* LuNbO4 (P-4m2): GGA-PBE (remark: doubtful) electron effective mass 0.60 m_e
* FeSi (Fm-3m): MACE-MPA-0 (machine-learned potential) (remark: not the ground state) volume 12.5 Å³/atom
* SnSi7C8 (Cm), at 9 GPa: HSE06@PBE calculated smallest direct gap 2.575 eV
* ZnEuSe$_2$ (Pnma, orthorhombic): PBE+U magnetic moment 0.00 μB/atom
* Al2NBr (P-6m2): rVV10 formation energy -0.62 eV/atom
* In$_2$S$_2$Te (I4/mmm, tetragonal): GGA-PBEsol density of states within about 0.2 eV of the Fermi level 0.798 states/eV per atom
* Sr (Im-3m), -0.8% biaxial strain in the (001) plane: PBEsol+D3(BJ) density of states within about 0.2 eV of the Fermi level 1.123 states/eV per atom
* Tl$_2$IBr (P4/mmm, tetragonal): LDA hole mass (harmonic mean over directions) 0.244 m_e, shear modulus (Hill average) 9.45 GPa, Young's modulus (Hill average) 25.52 GPa, elastic constant C11 42.02 GPa, elastic constant C12 36.11 GPa
* H$_{12}$CuGeN$_2$O$_6$ (P$\bar{1}$, triclinic): rev-vdW-DF2 electron effective mass 2.92 m_e
* Zn$_2$SSe (P3m1, trigonal): GGA-PBE formation energy -0.74 eV/atom
* LiLa (Pm$\bar{3}$m, cubic): r²SCAN+rVV10 formation energy 0.15 eV/atom
* ZrSiC$_2$ (P6$_3$mc, hexagonal), with the lattice vectors of TiSiC$_2$: GGA-PBE calculated smallest direct gap 0.852 eV
* NiFe$_2$ (P$\bar{3}$m1, trigonal): r²SCAN (remark: doubtful: it includes the strain energy of another functional's geometry) energy relative to the Cmme structure 28.44 meV/atom
* Ga$_2$ScYN$_4$ (Cm, monoclinic), with the lattice vectors of YScAl$_2$N$_4$: GGA-PBE electron effective mass 0.40 m_e
* 2H-AgNiO2 (P63/mmc): LDA magnetic moment 0.17 μB/atom
* MgZnF4 (Cmmm), -0.75% biaxial strain in the (001) plane: LDA lattice constant a 6.433 Å, lattice constant b 6.464 Å, lattice constant c 3.074 Å, density 4.305 g/cm³, mean distance to the nearest neighbour 1.956 Å, shortest distance from Mg to its first shell of neighbours 1.937 Å
* MoWSe$_3$Te, two-dimensional (2D) nanosheet, ΔL/L$_0$ = +1.5% along the in-plane direction orthogonal to a shortest lattice vector, other dimensions clamped: GGA-PBEsol (remark: doubtful) ionization potential 5.35 eV
* Ga$_2$TeSe (R3m, rhombohedral): PBE+D3(BJ) (remark: without LO-TO splitting) highest zone-center phonon 292 cm-1
* SnSi$_7$ (P3m1, trigonal), +1.2% uniaxial strain parallel to [0001]: MACE-MPA-0 (machine-learned potential) volume 22.4 Å³/atom
* In$_2$AgLiSe$_4$ (I$\bar{4}$, tetragonal): MACE-MPA-0+D3(BJ) (machine-learned potential) volume 26.5 Å³/atom
* CrV$_3$O$_8$ (Cmmm, orthorhombic): MACE-MPA-0 (machine-learned potential) lowest optical phonon at the zone centre (negative if imaginary) 58.29 cm⁻¹
* SiGe (P$\bar{6}$m2, hexagonal), (10$\bar{1}$0) plane strained biaxially by -1.5%: GFN1-xTB (tight binding) (remark: without LO-TO splitting) highest zone-center phonon 401 cm-1 [observed: Si0.5Ge0.5 (diamond-type random alloy, Fd-3m): highest zone-centre phonon = 490 cm⁻¹ (film, 300 K, Raman scattering)]
* AgIn (Fd-3m): GGA-PBEsol volume 20.3 Å³/atom
* PbGeBr2I2 (R-3m), on the lattice of PbGeCl2I2: LDA calculated smallest direct gap 0.932 eV